Simulation summary

According to r2SCAN, triclinic Ba<sub>15</sub>VGe<sub>16</sub>Si<sub>16</sub> (P1) has an energy of formation of -0.42 eV/atom. According to r2SCAN+rVV10, La2PdSb2 (P63mc) has an energy of formation of -1.36 eV/atom. At the r2SCAN+rVV10 level, rhombohedral Sc<sub>8</sub>CN<sub>3</sub> (R-3m) shows an energy of formation of -1.26 eV/atom. According to r2SCAN, MnCoGe4 (I4/m) has an energy of formation of 0.04 eV/atom. According to HSE06+D3, AgMgGaTe3 (C2221) has an energy of formation of -0.52 eV/atom. According to r2SCAN, orthorhombic Ac<sub>2</sub>HgIn (Pmma) has an energy of formation of -0.55 eV/atom. According to r2SCAN+rVV10, SrCd2As2 (P-3m1) has an energy of formation of -0.78 eV/atom. At the HSE06 level, rhombohedral ZnHfO<sub>3</sub> (R-3c) shows an energy of formation of -2.72 eV/atom. At the PBE0 level, zircon-type hafnium(IV) silicate shows an energy of formation of -3.32 eV/atom. Measurements on it find a formation enthalpy of -2050 kJ/mol (powder, 298 K, drop solution calorimetry). At the r2SCAN level, tetragonal Ti<sub>4</sub>CuGa<sub>5</sub> (P4/m) shows an energy of formation of -0.45 eV/atom. According to r2SCAN, cubic Th<sub>3</sub>Pt<sub>3</sub>Sb<sub>4</sub> (I-43d) has an energy of formation of -1.27 eV/atom. At the r2SCAN+rVV10 level, orthorhombic V<sub>3</sub>GaC (Cmcm) shows an energy of formation of -0.50 eV/atom. At the PBE0 level, triclinic Pb<sub>8</sub>SnGe<sub>7</sub>F<sub>48</sub> (P-1) shows an energy of formation of -2.58 eV/atom. According to r2SCAN+U, triclinic Ca<sub>3</sub>CuNi<sub>4</sub>(SO<sub>4</sub>)<sub>8</sub> (P-1) has an energy of formation of -1.83 eV/atom. At the r2SCAN level, monoclinic NaHgGe (P2<sub>1</sub>/c) shows an energy of formation of -0.14 eV/atom. At the r2SCAN level, tetragonal BaTi<sub>2</sub>As<sub>2</sub>O (P4/mmm) shows an energy of formation of -1.81 eV/atom. According to r2SCAN, G-phase Zr<sub>6</sub>Co<sub>7</sub>Al<sub>16</sub> has an energy of formation of -0.57 eV/atom. At the PBEsol level, triclinic Ni<sub>7</sub>PdSi<sub>8</sub> (P-1) shows an energy of formation of -0.58 eV/atom. At the r2SCAN level, La6Fe9Al4As (I4/mcm) shows an energy of formation of -0.32 eV/atom. According to r2SCAN+rVV10, arsenopyrite-type RuSbTe has an energy of formation of -0.38 eV/atom. According to r2SCAN+rVV10, monoclinic CePt<sub>2</sub>In<sub>2</sub> (P2<sub>1</sub>/m) has an energy of formation of -0.89 eV/atom. According to r2SCAN, MnZr24W7N48 (Cm) has an energy of formation of -1.39 eV/atom. According to r2SCAN, orthorhombic Mn<sub>6</sub>Rh<sub>5</sub>Al (Cmmm) has an energy of formation of -0.51 eV/atom. At the r2SCAN level, FeGa (R-3m) shows an energy of formation of -0.10 eV/atom.